Formula	Symmetry	Case	Functional	Remark	Result	experiment
GaAlO3	Pna21	(010) surface	r2SCAN	-	surface energy σ 1.58 J m⁻²	-
hafnium zirconium nitride (Hf₆Zr₃N)	Cmc2₁	-	r²SCAN+rVV10	-	incompressibility 119 GPa	-
(001)-oriented orthorhombic lanthanum indium oxide surface	Pnma	-	r2SCAN	-	surface energy σ 1.23 J m⁻²	-
niobium vanadium selenide (Nb₂VSe₄)	C2/m	-	r²SCAN+rVV10	-	largest atomic magnetic moment 2.08 μB; spontaneous magnetization 0.00 T; modulus of the electron spin polarization P(EF) 0.00 %; energy of the lowest non-ferromagnetic order relative to the ferromagnetic state -37 meV per magnetic atom	-
Ta₃Mo₄ intermetallic	I4/mmm	-	r2SCAN	61% if the elements aren't told apart	Wulff area fraction of the main facet family 39.8 %	-
KGe₂₆Te₂₇	Fm3̄m	spin-restricted	HSEsol	-	calculated band gap Eg 0.00 eV	-
MnCo₄Ga₃ intermetallic	Pmmm	-	r2SCAN	-	net magnetic moment μ 0.64 Bohr magnetons per atom	-
Mn3Al2B2	Cmmm	no spin	r2SCAN	-	volume per atom 9.8 A^3/atom	-
CuAu-ordered InGaSb₂	-	start: HSE06	G₀W₀@HSE06	-	smallest direct quasiparticle gap from G0W0 on top of HSE06 0.47 eV; minimum direct gap minus fundamental gap (G0W0 on HSE06) 0.00 eV	Ga0.5In0.5Sb (alloy, F-43m): band gap 0.34 eV
Cu5Sn2Te7	C2	-	RPBE	on (20−1)	EDL capacitance calculated with the RPBE functional 14.3 μF/cm²; PZC (RPBE) 0.05 V	-
copper gallium telluride (Cu₂GaTe₃)	Cc	-	r²SCAN+rVV10	-	incompressibility 60 GPa	-
Nb4GaAlC2	P-6m2	-	r2SCAN	-	volume per atom 14.5 A^3/atom	-
titanium tin oxide (Ti₂SnO₆)	P4₂/mnm	-	DD-r²SCANH with spin-orbit coupling	-	calculated band gap Eg 3.63 eV	-
tantalum palladium selenide (Ta₂Pd₃Se₈)	Pbam	neutral Se vacancy (V_Se)	r²SCAN+rVV10	-	M_tot(with vacancy) − M_tot(pristine) 0.00 μB	-
Ba₃Sn₂ intermetallic	P4/mbm	(111) face	r²SCAN+rVV10	-	work function 2.54 eV	-
Y11Al20MoO48	F222	-	r2SCAN	-	largest atomic magnetic moment 1.86 μB; spontaneous magnetization 0.04 T	-
orthorhombic perovskite strontium metaplumbate	-	spin-restricted	r2SCAN	-	density ρ 7.71 g/cm3; cohesive energy (E_coh) 4.56 eV/atom	SrPbO3 (perovskite, Pnma): density 7.828 g/cm³ (from unit-cell volume)
potassium palladium selenide (KPd₂Se₃)	P3̄m1	-	r2SCAN	-	formation energy per atom -0.69 eV/atom	-
Sc31CrAg32	Im-3m	-	PBEsol	-	net magnetic moment μ 0.06 Bohr magnetons per atom	-
Zn₂Ge₂SbP₃	C2	-	a search for surface states (r²SCAN)	may differ on a face or cut of like energy	calculated extension of empty surface states into the gap from the conduction band edge 0.46 eV; calculated extent of occupied surface states into the band gap 0.00 eV; calculated combined extension of occupied and unoccupied surface states into the gap 0.46 eV	-
orthorhombic calcium metatantalate	-	-	r2SCAN	-	density ρ 7.41 g/cm3; energy relative to competing phases -29 meV/atom; cohesive energy (E_coh) 7.18 eV/atom	-
CsHgSbSe₃	Cmc2₁	spin-restricted	HSEsol	-	calculated minimum direct energy gap 1.58 eV; density ρ 5.99 g/cm3	CsHgSbSe3 (Cmcm): band gap 1.6 eV (powder, diffuse reflectance)
Ir7Sn4B3	P63/m	(21-30) surface	r2SCAN	-	work function 4.88 eV	-
Al₂SbP	I4̄2d	interstitial Ni atom (Niᵢ)	r²SCAN, against HSE06's band edges	-	donor ionization energy 1.34 eV; distance of the deepest charge transition level from the closer band edge 0.47 eV	-